Computed values

Formula; Symmetry; Case; Functional; Remark; Result; experiment
B4N3Sb; Pmm2; -; PBE+D3(BJ); -; density of states within about 0.2 eV of the Fermi level 0.290 states/eV per atom; -
hexagonal La2O3; P-3m1; -; PBE0; -; calculated band gap 6.12 eV; band gap = 6.0 eV (approximate)
GeTi2O6; #21; -; PBE; -; volume 19.2 Å³ per atom; -
GeSi4C4Sn; #44; biaxial ε_∥ = -3%, (001) plane; PET-OMat-S (machine-learned potential); -; volume 12.9 Å³ per atom; -
SnSi5C6; #8; -; GFN1-xTB (tight binding); -; "hole mass (harmonic mean over directions) 1.301 m_e; shear modulus (Hill average) 119.3 GPa; Young's modulus (Hill average) 297.2 GPa; Poisson's ratio (Hill average) 0.246; Vickers hardness (empirical estimate) 18.01 GPa"; -
SiGe3O8; #5; uniaxially strained by -1% along [010]; PBEsol; -; volume 14.6 Å³ per atom; -
4H-SiC; P63mc; +1.5% biaxial strain in the (0001) plane; LDA; -; volume 10.5 Å³ per atom; unstrained SiC (R3m): volume = 10.34 Å³/atom (diffraction)
TiNiSi; F-43m; -; PBE; -; formation energy -0.76 eV per atom; -
MnZnS2; Cm; -2% biaxial strain in the (010) plane; PBEsol; -; "lattice constant a 6.359 Å; lattice constant b 3.887 Å; lattice constant c 6.536 Å; density 4.005 g/cm³; mean distance to the nearest neighbour 2.287 Å; shortest distance from Zn to its first shell of neighbours 2.297 Å"; -
CoPdO2 delafossite; -; -; PBEsol; -; volume 10.1 Å³ per atom; -
NiPtZr2Si4; #6; lattice parameters set to Ti2PtNiSi4 values; LDA; -; "mean distance to the nearest neighbour 2.352 Å; mean distance from the Zr site to its first shell of neighbours 2.796 Å"; -
Co2PBr; #187; -1.5% biaxial strain in (0001), no Poisson relaxation; r2SCAN; doubtful; density of states within about 0.2 eV of the Fermi level 0.304 states/eV per atom; -